First-principles data

crystal, space group, measured, theory, remark, volume [Å³/atom]
Fe₃Ni₄Ga, P4/mmm, -, r²SCAN, -, 11
Ta2GeSi3, P4mm, -, HSE, -, 15
Mg₃CoMn₆O₁₆, P3m1, -, GGA-PBEsol, not the ground state, 10
Heusler ScCo₂Sn, -, volume = 14.81 Å³/atom (diffraction), r2SCAN+rVV10, -, 15
PdIrGe₂, Pmc2₁, -, GGA-PBEsol, -, 16
WPtMo₂S₈, P6̄m2, -, GFN1-xTB (tight binding), doubtful: it relaxed to a cell whose proportions differ from the given one's by over 8%, 17
HfZrTi₂S₈, P3m1, -, r2SCAN+D3(BJ), -, 21
ZrRu₂Sn, Fm3̄m, -, DFT-LDA, -, 16